Simulation summary

| Crystal | Space group | System | Functional | Remark | Result | experiment |
|---|---|---|---|---|---|---|
| Hf2 Pt2 S3 Se5 | P3m1, no. 156 | - | HSE12s | - | theoretical E$_{g}$^dir 1.622 eV | - |
| Mg3 Se2 Te3 Zn2 | Imm2, no. 44 | - | r2SCAN meta-GGA | - | CBM effective mass 0.19 m_0 | - |
| Au1 Hf4 Pt3 | Pm, no. 6 | - | SevenNet-0 (machine-learned potential) | - | VRH shear modulus G 21.85 GPa; isotropic Young's modulus in the Voigt–Reuss–Hill (VRH) scheme 62.48 GPa; polycrystalline Poisson's ratio ν (Hill average) 0.430; aggregate compressional wave velocity V$_{P}$ 3.313 km/s; polycrystalline transverse sound velocity 1.163 km/s; Debye temperature from elastic constants 146.9 K | - |
| Ge4 Hf1 Ta4 Ti1 Zr2 | P4mm, no. 99 | +2% axial strain in the [100] direction | GGA-PBEsol | - | volume per atom 17.8 Å³/atom | - |
| In1 Mo2 O8 Rb1 | P$\bar{3}$m1, no. 164 | - | RS-DDH | - | theoretical band gap 7.36 eV | - |
| Na5FCl4 | I4/mmm | - | r2SCAN meta-GGA | - | theoretical density 2.084 g/cm³; average distance from each atom to its closest neighbor 2.563 Å; cell parameter a 9.036 Å; cell length c 5.381 Å; average first-shell bond length around the Na site 2.676 Å | - |
| CClAs | I4mm | - | MACE-MPA-0+D3(BJ) (machine-learned potential) | - | lowest zone-center optical phonon frequency (negative if imaginary) 42.59 1/cm | - |
| Ba2 O1 Sr1 Tl1 | P4/mmm, no. 123 | - | GGA-PBEsol | - | elastic stiffness constant C$_{33}$ 65.61 GPa; elastic stiffness constant C$_{44}$ 25.36 GPa; polycrystalline Poisson's ratio ν (Hill average) 0.259; aggregate compressional wave velocity V$_{P}$ 3.212 km/s; polycrystalline transverse sound velocity 1.832 km/s; Debye temperature from elastic constants 194.5 K | - |
| Al1 Cu2 Nb1 | P4/mmm, no. 123 | - | PET-OMat-S (machine-learned potential) | - | compression modulus 147 GPa | - |
| Be1 Cu1 Ga1 S3 | Cc, no. 9 | - | MS1 | - | CBM effective mass 0.28 m_0 | - |
| C1 Ge4 Sn1 | Cm, no. 8 | - | PET-OMAD-S (machine-learned potential) | - | VRH shear modulus G 39.44 GPa; isotropic Young's modulus in the Voigt–Reuss–Hill (VRH) scheme 101.3 GPa; polycrystalline Poisson's ratio ν (Hill average) 0.284; hardness (Vickers, empirical estimate) 5.955 GPa; aggregate compressional wave velocity V$_{P}$ 4.749 km/s; polycrystalline transverse sound velocity 2.607 km/s | - |
| As8 Hf3 Sc5 | R$\bar{3}$m, no. 166 | - | SevenNet-l3i5 (machine-learned potential) | - | elastic stiffness constant C$_{44}$ 46.27 GPa; polycrystalline Poisson's ratio ν (Hill average) 0.302; aggregate compressional wave velocity V$_{P}$ 4.630 km/s; polycrystalline transverse sound velocity 2.464 km/s; Debye temperature from elastic constants 300.2 K | - |
| Pd3 Pt3 Si8 | P2/m, no. 10 | - | MS-PBEl | doubtful: it includes the strain energy of another functional's geometry | E$_{f}$ -0.40 eV per atom | - |
| C1 S2 | P4$_{2}$/mnm, no. 136 | P = 1.5 GPa | DFT-LDA | - | volume per atom 20.4 Å³/atom | - |
| Au6 Sn1 Sr2 | Fm$\bar{3}$m, no. 225 | - | r2SCAN meta-GGA | - | volume per atom 23.9 Å³/atom | - |
| MgPbSSe | P-6m2 | +1.6% biaxial strain in the (0001) plane, other dimensions held | GGA-PBEsol | without LO-TO splitting | highest-frequency Γ mode without LO–TO splitting 336 1/cm | - |
| Z-phase NbCrN | - | (100) plane strained biaxially by +1.6% | PET-OMat-S (machine-learned potential) | - | volume per atom 11.6 Å³/atom | unstrained NbCrN (P4/nmm): volume 11.36 Å³/atom (diffraction) |
| Cd1 Pb2 Se4 Sn1 | R3m, no. 160 | - | SCAN | doubtful: it includes the strain energy of another functional's geometry | E$_{f}$ -0.53 eV per atom | - |
| Cu5 Hg1 | P$\bar{6}$2m, no. 189 | - | r2SCAN meta-GGA | - | theoretical density 11.02 g/cm³; average distance from each atom to its closest neighbor 2.575 Å; cell parameter a 4.606 Å; cell length c 4.253 Å; ⟨d$_{NN}$⟩ (Hg site, 12-fold coordination) 2.685 Å | - |
| Al3BN4 | R3m | - | revTPSS | - | CBM effective mass 0.38 m_0 | - |
| C1 Ge3 Sn2 | P3m1, no. 156 | - | mBEEF | - | DOS within ~0.2 eV of E$_{F}$ 0.084 states/eV per atom | - |
| Mg1 Se6 Zn5 | P3m1, no. 156 | - | GGA-PBEsol | - | CBM effective mass 0.10 m_0 | - |
| Bi1 Na1 Sb1 Zn1 | I4/mmm, no. 139 | - | r2SCAN-L | - | DOS within ~0.2 eV of E$_{F}$ 0.420 states/eV per atom | - |
| F6 K2 Ru1 | P$\bar{3}$m1, no. 164 | - | optB88-vdW+SOC | - | DOS within ~0.2 eV of E$_{F}$ 0.762 states/eV per atom; largest single-site spin moment (m$_{max}$) 1.503 μB; highest atom-resolved orbital moment m$_{L}$ in absolute value 0.252 μB | - |